{"formula": "Al4 As1 N1 P2", "sg": "R3m, #160", "xc": "GFN1-xTB (tight binding)", "remark": "without LO-TO splitting", "highest-frequency Γ mode without LO–TO splitting [1/cm]": 497}
{"formula": "ordered Ga₀.₈₇₅Al₀.₁₂₅P", "sg": "P3m1, #156", "case": "-3% biaxial strain in the (0001) plane, other dimensions held", "xc": "PBEsol", "me* [m₀]": 0.32}
{"formula": "Al1 Cs2 Ga1 S4", "sg": "C2, #5", "case": "+2.4% biaxial strain in the (001) plane, other dimensions held", "xc": "r²SCAN", "me* [m₀]": 0.38}
{"formula": "GaTe", "case": "sheet, -0.75% biaxial strain in its plane", "xc": "r²SCAN", "electron affinity (EA) [eV]": 3.68}
{"formula": "MgCd2S3", "sg": "P63mc", "case": "+2% biaxial strain in the (10-10) plane, other dimensions held", "xc": "PET-MAD-S 1.6 (machine-learned potential)", "elastic strain energy [meV per atom]": 7.804, "average in-plane stress (σxx + σyy)/2 (tensile > 0) [GPa]": 2.470}
{"formula": "S4 Tl2 Zn1 Zr1", "sg": "C2/m, #12", "xc": "PBE", "volume [Å^3/atom]": 23.8}
{"formula": "alpha′-CoFe", "case": "at 4.5 GPa", "lab value": "CoFe (phase not stated) at ambient pressure: band gap = 0 eV (metallic, no gap)", "xc": "PBEsol", "computed energy band gap [eV]": 0.00}
{"formula": "La3 Si2", "sg": "P4/mbm, #127", "case": "at 2 GPa", "xc": "LDA", "electronic density of states near the Fermi level (within about 0.2 eV) [states/eV per atom]": 1.112}
{"formula": "GeSi3C3Sn", "sg": "Pm", "case": "+1.5% uniaxial strain along [001]", "xc": "TPSS", "computed energy band gap [eV]": 0.00}
{"formula": "Ge1 Hf1 O4", "sg": "I4₁/a, #88", "xc": "PBEsol", "remark": "doubtful", "harmonic mean of the directional hole effective masses [m₀]": 1.376}
{"formula": "Al3 Cu1 Ni1 Ru3", "sg": "Amm2, #38", "case": "+0.5% biaxial strain in the (001) plane", "xc": "MACE-MPA-0 (machine-learned potential)", "elastic strain energy [meV per atom]": 0.674, "average in-plane stress (σxx + σyy)/2 (tensile > 0) [GPa]": 1.631}
{"formula": "hexagonal close-packed Ti", "xc": "WC", "electronic density of states near the Fermi level (within about 0.2 eV) [states/eV per atom]": 1.064, "mean magnitude of the group velocity on the Fermi surface [10⁵ m/s]": 2.592}
{"formula": "Sc4InN5", "sg": "R-3m", "case": "-1% biaxial strain in the (0001) plane", "xc": "rSCAN", "computed minimum direct energy gap [eV]": 1.691}
{"formula": "Co1 Ni1 Sn4", "sg": "P4/nmm, #129", "xc": "PBE", "electronic density of states near the Fermi level (within about 0.4 eV) [states/eV per atom]": 0.498}
{"formula": "CrNb2O7", "sg": "Cm", "xc": "PBE+U", "volume [Å^3/atom]": 13.7}
{"formula": "Y4Pd4GaBi", "sg": "P4/m", "xc": "PBE", "remark": "doubtful", "a-axis length [Å]": 7.659, "c-axis lattice parameter [Å]": 3.794, "average Ga-site bond length (4 nearest neighbors) [Å]": 2.948}
{"formula": "KLaHfTiO6", "sg": "F-43m", "case": "at 6 GPa", "xc": "r²SCAN", "a-axis length [Å]": 7.919, "crystallographic density Dx [g cm⁻³]": 6.693, "average nearest-neighbour interatomic distance [Å]": 2.115, "shortest Ti–X distance (X in the first shell) [Å]": 1.931, "maximum distance from Ti to its first-shell neighbors [Å]": 1.931, "relative volume variation [%]": -2.909}
{"formula": "Cr3 Si4 V1", "sg": "R3, #146", "case": "+1.6% biaxial strain in the (0001) plane", "xc": "PBEsol", "electronic density of states near the Fermi level (within about 0.2 eV) [states/eV per atom]": 0.929, "elastic strain energy [meV per atom]": 7.624, "average in-plane stress (σxx + σyy)/2 (tensile > 0) [GPa]": 6.070}
{"formula": "Bi2 Eu1 Mg2", "sg": "P3̄m1, #164", "case": "+1.6% biaxial strain in the (0001) plane", "lab value": "unstrained Bi2 Eu1 Mg2 (P-3m1): volume = 30.90 Å³/atom (173 K, diffraction)", "xc": "MACE-MPA-0 (machine-learned potential)", "volume [Å^3/atom]": 32.1}
{"formula": "Al1 C4 Si1 Ti6", "sg": "P6̄m2, #187", "case": "-1.5% biaxial strain in the (0001) plane", "xc": "vdW-DF-C09", "electronic density of states near the Fermi level (within about 0.4 eV) [states/eV per atom]": 0.314}
{"formula": "S1 Se2 Sn1 Te1 Ti1", "case": "2D slab, +1% biaxial strain in its plane", "xc": "rSCAN", "electron affinity (EA) [eV]": 5.69}
{"formula": "O8 P2 Zn3", "sg": "C2/c, #15", "xc": "HSE06@PBE", "computed energy band gap [eV]": 5.31}
{"formula": "rock salt SrTe", "sg": "Fm3̄m, #225", "case": "-1.5% biaxial strain in the (001) plane", "xc": "PBEsol", "remark": "doubtful", "me* [m₀]": 0.33}
{"formula": "Al4PAs2Sb", "sg": "Pmm2", "case": "+0.8% uniaxial strain along [100]", "xc": "PBEsol", "lowest q = 0 optical phonon frequency ν_opt (minus sign if imaginary) [1/cm]": 65.55}